Calculated properties

Formula	Space group	Method	Volume [Å3/atom]	observed
MgRuIrSb	F-43m	DFT-r2SCAN	15.5	-
Cs2MnBr5	P4/mmm	r²SCAN+U+rVV10	37.1	-
Tl3Ca2NpSe6	C2/m	r²SCAN+rVV10	28.7	-
La2Co5Ga4	Fmmm	DFT-r2SCAN	17.2	-
YScRhZn	F-43m	DFT-r2SCAN	19.3	-
AcIBr2	Cmcm	r²SCAN+rVV10	33.9	-
Tl3La2USe6	C2/m	r²SCAN+rVV10	31.2	-
Sr4Ca4CuCo7O24	Cm	r²SCAN+U	10.9	-
FeSb(PO4)2	P2_1/m	r²SCAN+U+rVV10	12.5	-
NaBaCoF6	P2_1/c	r²SCAN+U	14.8	-
Na4Ca2SnAs4	Cc	r²SCAN+rVV10	26.1	-
SrPa2N4	Cmcm	DFT-r2SCAN	16.2	-
Hf2Au3	P4/nmm	DFT-r2SCAN	18.7	-
Pb5ZnGa6S15	Ama2	DFT-r2SCAN	23.6	volume = 22.98 Å³/atom (293 K, diffraction)
Cs4EuCl6	R-3c	r²SCAN+rVV10	37.0	-
Rb6MgO4	P63mc	DFT-r2SCAN	21.5	-
La4AuAsSe2	P2/m	r²SCAN+rVV10	29.0	-
CaPaNi2P2	P-3m1	DFT-r2SCAN	17.2	-
ZrFe4Ga8	I4/mmm	DFT-r2SCAN	14.3	-
Zr3AuN	Cmcm	DFT-r2SCAN	17.6	-
C9H12O8Zn	P-1	r²SCAN+rVV10	9.1	-
SnCN2	P63/mmc	DFT-r2SCAN	16.4	-
MgAuIn	P-62m	DFT-r2SCAN	20.4	-
Hf4C2SbS	P-6m2	DFT-r2SCAN	16.1	-
C6H10N2O2	P-1	r²SCAN+rVV10	7.9	volume = 8.37 Å³/atom (diffraction)
Zr2Ti2Co	C2/m	DFT-r2SCAN	18.3	-
Na6MnF8	Fm-3m	r²SCAN+U	13.1	-
HfZr2Pd4As4	Pm	DFT-r2SCAN	18.2	-
CuAg8Ga2	C2/m	DFT-r2SCAN	16.5	-
MoGa5	R-3c	DFT-r2SCAN	15.8	-
Ti7Cr6	C2/m	DFT-r2SCAN	15.2	-
Mn6O11F	Amm2	r²SCAN+U	9.5	-